Simulation summary

formula  symmetry  theory  E_f [eV/atom]  experiment
CsLaGeS4  P21  PBEsol  -1.36  -
sodium hexafluorobismuthate (NaBiF6)  R-3, rhombohedral  r²SCAN  -2.34  -
Bi2MgTeO6  R-3, rhombohedral  r²SCAN  -1.39  -
BaHg5Te  P4/nmm, tetragonal  r²SCAN+rVV10  -0.54  -
Cs2AgCl  P4/mmm, tetragonal  r²SCAN  -1.06  -
Li2NiTiO4  P2/c, monoclinic  r²SCAN+U  -2.45  -
PbHfF6  Fm-3m, cubic  r²SCAN  -3.48  -
potassium peroxydicarbonate (KCO3)  C2, monoclinic  r²SCAN  -1.53  -
sodium zinc fluoride (NaZnF3)  R3c, rhombohedral  r²SCAN  -2.76  NaZnF3 (Pnma): formation enthalpy -1344 kJ/mol, or -2.785 eV/atom (powder, 298 K, solution calorimetry in nitric acid)
Li2PtGa2  R-3m, rhombohedral  r²SCAN+rVV10  -0.66  -
NiBeSi3  P3m1, trigonal  r²SCAN  -0.01  -
ThNI  P4/nmm  optB86b-vdW  -1.89  -